Compound; Space group; Case; Functional; Remark; Result; experimental value
(110) Pt2Mo-type Ni2V surface; -; 10.2 Å film; optB86b-vdW; -; density of states N(E) averaged over approximately E_F ± 0.2 eV 0.918 states/eV per atom; -
LaYAl2O6; R32; -; GGA-PBEsol; -; "ε_∞ (isotropic average) 4.497; n_∞ (orientational average) 2.121; linear birefringence (e-ray index minus o-ray index) -0.038"; -
monoclinic AlGa2In2As5; No. 8; point defect Hg_{In} (site 1 of 2), 1 in 6; GGA-PBEsol; -; "unit-cell parameter a 7.117 angstrom; lattice constant b 4.114 angstrom; unit-cell parameter c 17.09 angstrom; mean distance between the dopant and its 4 nearest neighbours 2.582 angstrom; volume change per atom -0.486 %"; -
(010) orthorhombic CuAgS surface; No. 63; 13.5 Å film; HSE; -; calculated band gap 1.1 eV; bulk CuAgS (room-temperature orthorhombic (beta), Cmc21): band gap = 0.9 eV (optical diffuse reflectance)
monoclinic Pd2BaPAs; No. 8; -; GGA-PBEsol; -; cell volume per atom 21 Å3/atom; -
(110) B2 MgAu surface; -; 9.2 Å film; LDA (VWN); -; density of states N(E) averaged over approximately E_F ± 0.2 eV 0.345 states/eV per atom; -
ZnCr2O4; I41/amd; In substituting for Zn, 1 in 4; GGA-PBEsol; -; "calculated largest eigenvalue gap in the neighborhood of the Fermi level 0.806 eV; calculated HOMO-LUMO energy gap ΔE_HL 0.000 eV"; -
trigonal Sn3N4; No. 159; point defect V_{Sn}× (site 1 of 2), 28-atom cell; LDA; -; "cell spin magnetic moment 4 μB; largest atomic spin magnetic moment 0.976 μB"; -
rocksalt CaTe; No. 225; point defect Ca_{i}×, 32-atom cell; GGA-PBE; -; largest displacement magnitude among host-lattice atoms 0.431 angstrom; -
orthorhombic Ti2ZrBa3O9; No. 35; point defect F_{O} (next to 2 Ti), 1 in 18; GGA-PBEsol; -; substitution energy -0.2 eV; -
rhombohedral Pb2SSe; No. 166; point defect V_{Se}×, 28-atom cell; HSE; -; "calculated largest eigenvalue gap in the neighborhood of the Fermi level 0.626 eV; calculated HOMO-LUMO energy gap ΔE_HL 0.626 eV"; undoped PbS0.5Se0.5 (alloy, Fm-3m): band gap = 0.33 eV (300 K)
tetragonal PbSnO2; No. 129; sheet, 4 layers; LDA; -; calculated E_g (direct) 1.619 eV; -
Fe3Co5; Pmm2; Ru substituting for Fe (site 3 of 3), 8.33% Ru; GGA-PBE; -; "unit-cell parameter a 2.840 angstrom; lattice constant b 4.011 angstrom; unit-cell parameter c 8.034 angstrom; mean distance between the dopant and its 8 nearest neighbours 2.507 angstrom; volume change per atom 0.932 %"; -
(101) tetragonal TiSb2 surface; No. 140; 6.5 Å film; LDA; doubtful: it includes the strain energy of another functional's geometry; surface energy per unit area 1.2 J/m²; -
TiZrS6; -; sheet; r2SCAN+D3(BJ)-ATM; doubtful; VBM depth below vacuum 6.1 eV; -
orthorhombic Zn3O2S; No. 44; -; HSE06@PBE; -; calculated E_g (direct) 1.630 eV; -